First-principles data

BC3Hf4 (Pm-3m), +2.4% strain applied along the [111] axis / LDA / volume per atom 12.4 Å3/atom
CuInSb (I4mm) / PBEsol / volume per atom 20.7 Å3/atom
TaNb3AsP3 (Cm), -3% biaxial strain in the (001) plane / PBEsol / volume per atom 15.4 Å3/atom
CaRhS3 (Cmcm) / PBEsol / volume per atom 17.5 Å3/atom
Mo3S2Se4 (P3m1) / GFN1-xTB (tight binding) (remark: doubtful: it relaxed to a cell whose proportions differ from the given one's by over 8%) / volume per atom 19.8 Å3/atom
Al2CoTi (P4/mmm) / MACE-MPA-0 (machine-learned potential) / volume per atom 14.0 Å3/atom
C14H22Cl2Cu2N4O2 (P-1), under 6 GPa pressure / HSE06+D3(BJ) (remark: doubtful: the cell isn't fully relaxed) / volume per atom 7.5 Å3/atom [experiment: C14H22Cl2Cu2N4O2 (P-1) at ambient pressure: volume 9.98 Å³/atom (293 K, diffraction)]
TaCoGa2 (Cmcm) / HSE06 / volume per atom 14.0 Å3/atom
Al2N2Ti3V (P3m1) / MACE-MPA-0 (machine-learned potential) / volume per atom 12.8 Å3/atom
V5W2Cr (I4/mmm), at 12 GPa / r2SCAN / volume per atom 13.0 Å3/atom
Au3AgIn4 (R3) / PBEsol / volume per atom 20.6 Å3/atom
Hg3Pb2S2Te3 (Cm) / BEEF-vdW / volume per atom 36.1 Å3/atom